Experimentally, Zr3In (Pm-3m) has a volume of 22.18 Å³/atom (diffraction). PET-OMat-S (machine-learned potential) predicts that Zr3In (space group Pmmm) has a volume per atom of 22.7 Å3/atom.

HISS predicts that Ag2 Ge1 Hg1 Te4 (space group I-4) has a volume per atom of 32.0 Å3/atom.

r²SCAN predicts that TaZnPtNi (space group I-4m2) has a volume per atom of 14.2 Å3/atom.

GGA-PBEsol predicts that La3C2 (space group P-3m1) has a volume per atom of 24.4 Å3/atom.

MACE-MPA-0 (machine-learned potential) predicts that Ce2 O2 S1 (space group P-3m1) has a volume per atom of 18.3 Å3/atom.

AM05 predicts that intermetallic Mn2FeAl (space group P4/mmm) has a volume per atom of 11.5 Å3/atom.

r2SCAN+D3(BJ) gives YLu2F3Br6 (space group C2/m) a volume per atom of 27.7 Å3/atom.

In experiments on SrCO3 (Pnma), the volume is 12.76 Å³/atom (diffraction). r²SCAN predicts that strontium carbonate (space group Imm2) has a volume per atom of 13.7 Å3/atom.